{"compound": "Li2WO3(TeO3)", "space_group": "P21/c", "method": "HSE06", "theoretical bandgap [eV]": 4.87}
{"compound": "Ba7Sr8CrO16", "space_group": "C2/m", "method": "r²SCAN0", "theoretical bandgap [eV]": 3.82}
{"compound": "Zn35CrO36", "space_group": "P3m1", "method": "HSE06", "theoretical bandgap [eV]": 0.00}
{"compound": "Sr2Sb2O7", "space_group": "P-1", "method": "HSE06", "theoretical bandgap [eV]": 3.57, "observed": "Sr2Sb2O7 (Imma): band gap 3.86 eV (powder, UV-vis diffuse reflectance)"}